Simulation summary

| Formula | Symmetry | System | expt. | Theory | Remark | Calculated energy gap [eV] |
|---|---|---|---|---|---|---|
| ordered BaSe0.25Te0.75 | Pmmm | under 3 GPa | - | DFT (PBEsol) | - | 1.30 |
| InAsO4 | I41/a | in the BiAsO4 lattice | - | r2SCAN+rVV10 | - | 1.00 |
| In2ScAsS3 | Cm | - | - | evGW@r2SCAN | - | 2.27 |
| ordered FrAuSe0.75S0.25 | Imm2 | under 1.5 GPa | - | TASK | - | 2.93 |
| intermetallic MgZrIrIn | F-43m | [110] axis strained uniaxially by +3% | - | DFT (PBEsol) | - | 0.68 |
| MgZn3O4 | R-3m | - | Mg0.25Zn0.75O (alloy, wurtzite, P63mc): band gap = 3.8 eV (film, 300 K, optical absorption) | rVV10 | - | 1.29 |
| PbHg4Se2Te3 | I-4m2 | - | - | hybrid DFT (HSE06) | - | 0.50 |
| Sn2PtS4Se2 | P3m1 | in the Ti2PtS4Se2 lattice | - | rVV10 | doubtful: the gap is so narrow that the bands may be crossed or inverted | 0.09 |
| beryllium magnesium zinc telluride (BeMg2Zn2Te5) | R3m | +2.4% axial strain along [1-100] at fixed cross-section | - | hybrid DFT (HSE06) | - | 2.50 |
| Hf4SiC2S | P-6m2 | - | - | DFT (PBEsol) | - | 0.00 |
| KTlBa2Br6 | R3 | - | - | SOGGA11-X | - | 6.55 |
| Ga2SbBi | P-4m2 | - | - | r2SCAN+rVV10 | - | 0.00 |
| K2WOCl5 | I4mm | - | - | HSEsol | - | 0.00 |
| intermetallic RuPt | P4/mmm | strained +5.4% in shear between [100] and [001] | - | DFT (PBEsol) | - | 0.00 |
| WMo2S5Te | P3m1 | ε_biax = -0.5% in the (0001) plane | - | HISS+SOC | - | 0.34 |
| titanium nitride (Ti2N) | R-3m | in the Mo2N lattice | - | DFT (r2SCAN) | - | 0.00 |